First-principles data

Formula	Symmetry	Case	Functional	Remark	Result	experimental value
La2ScAlO6	I4/m	biaxially strained by +3% in the (001) plane	DFT-PBEsol	-	mean atomic volume 12 Å³ per atom	-
La2RuScO6	I4/m	-	DFT-PBE	-	net spin moment 0.1 μ_B/atom	-
orthorhombic ZnSiN2	Pna21	-3% uniaxial strain along [001]	PET-MAD-S 1.6 (machine-learned potential)	-	strain energy per atom 11.35 meV atom⁻¹; longitudinal stress in uniaxial tension (+) or compression (−) -11.63 GPa	-
Ba2HfPbO6	P4/mmm	-	HSE06@PBE	-	computed E_gap 1.5 eV	-
Ti3Pt3GeSi2	P-62m	-	DFT-PBE	doubtful: it includes the strain energy of another functional's geometry	formation energy from the elements -0.9 eV atom⁻¹	-
HfZrTi2Si4	Pm	-	PET-OMat-S (machine-learned potential)	-	bulk modulus B 144 GPa	-
Ta2NbSi6	C222	+0.8% biaxial strain in the (001) plane	DFT-PBE	-	mean atomic volume 15 Å³ per atom	-
PdAg2Sn	Fm-3m	-	SevenNet-l3i5 (machine-learned potential)	doubtful: the cell is unstable against strain in DFT	stiffness matrix element C11 84.22 GPa; stiffness matrix element C12 110.2 GPa; stiffness matrix element C44 41.15 GPa	-
cubic perovskite LaAlO3	-	biaxially strained by +1% in the (111) plane	PET-OMAD-S (machine-learned potential)	-	mean atomic volume 11 Å³ per atom	unstrained LaAlO3 (Pm-3m): volume 11.11 Å³/atom (diffraction)
gamma-GeTe	Pnma	-	rev-vdW-DF2	-	formation energy from the elements -0.1 eV atom⁻¹	GeTe (R3m): formation enthalpy -49.5 kJ/mol (powder, 298 K)
α-GeSe	Pnma	uniaxially strained by +1.5% along [001]	rSCAN	-	direction-averaged hole mass m_h (harmonic mean) 1.002 m₀	-
zinc-blende GaAs	F-43m	+0.8% uniaxial strain along [110]	bond-order (force field)	-	mean atomic volume 23 Å³ per atom	unstrained GaAs (F-43m): volume 22.59 Å³/atom (diffraction)
YScIn2N4	Pm	+3% biaxial strain in the (001) plane, other dimensions held	DFT-r2SCAN	-	direction-averaged hole mass m_h (harmonic mean) 0.694 m₀; average in-plane stress (tensile positive) 12.11 GPa	-
Cr3O	P-31c	-	DFT-PBEsol	-	formation energy from the elements -0.4 eV atom⁻¹	-
La2YLuO6	P3m1	-2.25% equibiaxial strain in (0001), other strain components zero	DFT-PBE	-	computed E_gap 4.2 eV	-
Hf2S2SeTe	Pm	-	PBE+D3(BJ)	-	shortest Te nearest-neighbour distance 2.836 Å; longest Te bond length in the first coordination shell 2.944 Å	-